Formula	Space group	Theory	Remark	net magnetic moment μ [Bohr magnetons per atom]	measured
EuScIr4	F-43m	r2SCAN	-	1.05	-
AcBiOTe$_2$	R$\bar{3}$m	r2SCAN+rVV10	-	0.00	-
ZnTa$_2$O$_6$ (zinc tantalate)	P312	r2SCAN+rVV10	-	0.00	-
Sr$_2$CaMgSn$_2$	Pmc2$_1$	HSE06	-	0.00	-
LiCl (lithium chloride)	F$\bar{4}$3m	PBE	-	0.00	-
TiNi$_2$Rh	P4/mmm	r2SCAN	-	0.18	-
Ac$_2$NiVO$_6$	C2/m	r2SCAN+U	-	0.30	-
LaBeBO4	P63	r2SCAN	-	0.00	-
NiSbO3F	Cc	r2SCAN+U	-	0.00	-
NaLaMg$_2$Pb$_2$	P4/nmm	r2SCAN	-	0.00	-
Fe$_2$RhAu$_2$	I4/mmm	r2SCAN	-	0.00	-
BeGaReO$_6$	P2$_1$	r2SCAN+rVV10	-	0.00	-
Mn$_2$CoSn	Pmm2	PBE	-	0.00	Mn2CoSn (F-43m): saturation moment per atom 0.745 μB (polycrystal, 5 K, SQUID)
Gd2Cu4GeSi3	P4/mmm	r2SCAN+rVV10	the magnetic order is undecided	1.41	-
Y$_2$Au$_5$In	R$\bar{3}$m	r2SCAN	-	0.00	-
KYMn$_2$O$_6$	Cmmm	r2SCAN	-	0.00	-
Co6H	C2/m	r2SCAN	-	1.56	-
MgCN$_2$ (magnesium cyanamide)	R$\bar{3}$m	r2SCAN	-	0.00	-
MnFePd$_2$	P4/mmm	r2SCAN	-	0.00	-
As2Se3	C2/m	r2SCAN+rVV10	-	0.00	-
Ce2Pt8Zn9	R-3m	PBE	-	0.00	-
KAg$_4$Cl$_5$	I$\bar{4}$	r2SCAN	-	0.00	-
GdAgSi	P$\bar{6}$m2	r2SCAN	-	2.47	-
LiMn$_2$N$_2$	P6$_3$/mmc	r2SCAN	-	0.00	-
FeBe	Pm-3m	PBE	-	0.84	-
Mn$_7$O$_8$(AsO$_4$)	P$\bar{4}$m2	r2SCAN	the magnetic order is undecided	1.50	-
Mn$_3$Fe$_5$	P4/mmm	r2SCAN	-	2.06	-
Ra$_2$CoNbO$_6$	I4/mmm	r2SCAN+U	-	0.00	-
GdFeB$_4$	Cmmm	r2SCAN	-	0.91	-
ordered In$_{0.5}$Al$_{0.5}$P	Pmn2$_1$	r2SCANh	-	0.00	-
tetragonal Mn2RhSn	I-4m2	r2SCAN+rVV10	-	0.00	saturation moment per atom 0.4925 μB (inverse tetragonal Heusler, 1.8 K, SQUID magnetometry)
α-calcium chromite	-	r2SCAN+U	-	0.00	-